Calculated properties

zinc-blende boron phosphide by rev-vdW-DF2 => Hill shear modulus 162.8 GPa, aggregate Young's modulus Y (VRH) 366.1 GPa, elastic constant C11 340.2 GPa, elastic constant C12 73.68 GPa, elastic constant C44 186.1 GPa [lab value: shear modulus 136 GPa, Young's modulus 362 GPa (polycrystal, nanoindentation), C11 315 GPa (cubic, single crystal, 298 K), C12 100 GPa (293 K), C44 160 GPa (zincblende, 298 K, Brillouin scattering)]